First-principles data

formula; symmetry; case; theory; remark; result; measured
cubic MnFePd6; Fm-3m; -; DFT (PBEsol); -; "lattice constant a 7.690 Å; density 10.95 g/cm³; mean distance to the nearest neighbour 2.719 Å; shortest distance from Pd to its first shell of neighbours 2.719 Å; longest distance from Pd to its first shell of neighbours 2.719 Å"; -
rokühnite (H4FeO2Cl2); -; -; DFT (PBE); doubtful; lattice constant a 8.013 Å; a = 7.352, b = 8.561, c = 3.637 Å (298 K, X-ray powder diffraction, on the paper's own axes)
LuScTa2O8; P2; -; DFT (PBE); -; "lattice constant a 4.937 Å; lattice constant b 5.791 Å; lattice constant c 5.216 Å; density 7.910 g/cm³; mean distance to the nearest neighbour 1.978 Å; β of the conventional cell 92.23 °"; -
NaNiGe2O6; C2/c; -; PBE+U; -; "lattice constant a 10.33 Å; lattice constant b 8.959 Å; lattice constant c 5.508 Å; β of the conventional cell 109.0 °"; -
tetragonal CaAgNiP2; I-4m2; -; DFT (PBEsol); -; "lattice constant a 4.034 Å; lattice constant c 9.802 Å; density 5.593 g/cm³; mean distance to the nearest neighbour 2.468 Å"; -
trigonal ordered ZnSe0.5Te0.5; P3m1; +2% uniaxial deformation along [0001]; DFT (PBE); -; "lattice constant a 4.194 Å; lattice constant c 7.053 Å; density 5.213 g/cm³; mean distance to the nearest neighbour 2.551 Å; shortest distance from Se to its first shell of neighbours 2.511 Å; longest distance from Se to its first shell of neighbours 2.551 Å"; -
tetragonal sodium lanthanum titanate; P4/mmm; at a pressure of 12 GPa; DFT (PBE); -; "lattice constant a 3.813 Å; lattice constant c 7.728 Å; density 5.227 g/cm³; mean distance to the nearest neighbour 2.056 Å; mean distance from the Ti site to its 6 nearest neighbours 1.922 Å"; -
Ga2SeS; -; sheet; DFT (PBE); -; "lattice constant a 3.731 Å; mean distance to the nearest neighbour 2.437 Å; height between the outermost atoms 4.751 Å; shortest distance from Se to its first shell of neighbours 2.476 Å; longest distance from Se to its first shell of neighbours 2.476 Å"; -
orthorhombic Ta3TiSi8; C222; +1.2% uniaxial deformation along [010]; DFT (r2SCAN); -; "lattice constant a 8.339 Å; lattice constant b 8.721 Å; lattice constant c 4.760 Å; density 7.823 g/cm³; mean distance to the nearest neighbour 2.548 Å; shortest distance from Si to its first shell of neighbours 2.491 Å"; -
rhombohedral LaSb2NiO6; R3; at a pressure of 7.5 GPa; DFT (PBEsol); -; "lattice constant a 5.660 Å; lattice constant c 13.58 Å; density 7.102 g/cm³; mean distance to the nearest neighbour 2.110 Å; mean distance from the Ni site to its 6 nearest neighbours 2.082 Å"; -
monoclinic ordered W0.5Mo0.5S2; Pm; -; PBE+D3(BJ); -; "lattice constant a 5.465 Å; lattice constant b 3.155 Å; lattice constant c 6.278 Å; density 6.540 g/cm³; mean distance to the nearest neighbour 2.402 Å; β of the conventional cell 106.9 °"; -
tetragonal HgPtBi; P4/nmm; at a pressure of 1.5 GPa; DFT (PBE); -; "lattice constant a 4.132 Å; lattice constant c 7.797 Å; density 15.08 g/cm³; mean distance to the nearest neighbour 2.848 Å; mean distance from the Bi site to its first shell of neighbours 2.811 Å"; -
orthorhombic NiNb2S5; Cmcm; -; PBE+D3(BJ); -; "lattice constant a 3.351 Å; lattice constant b 11.88 Å; lattice constant c 15.03 Å; density 4.494 g/cm³; mean distance to the nearest neighbour 2.333 Å; shortest distance from Nb to its first shell of neighbours 2.435 Å"; -
orthorhombic potassium tetrathioantimonate; -; -1% (001) biaxial strain; DFT (PBE); -; "lattice constant a 10.80 Å; lattice constant b 11.43 Å; lattice constant c 7.858 Å; density 2.516 g/cm³; mean distance to the nearest neighbour 2.683 Å; shortest distance from S to its first shell of neighbours 2.368 Å"; K3SbS4 (Cmc21): a = 10.712, b = 11.289, c = 7.705 Å (diffraction, on the paper's own axes)
tetragonal calcium dioxide; I4/mmm; -; DFT (r2SCAN); -; "lattice constant a 3.268 Å; lattice constant c 6.734 Å; density 3.327 g/cm³; mean distance to the nearest neighbour 1.806 Å"; a = 3.54, c = 5.91 Å (C11), density 3.23 g/cm³
RuCo5O8; Cm; -; PBE+U; -; "lattice constant a 10.28 Å; lattice constant b 5.950 Å; lattice constant c 6.029 Å; β of the conventional cell 124.1 °"; -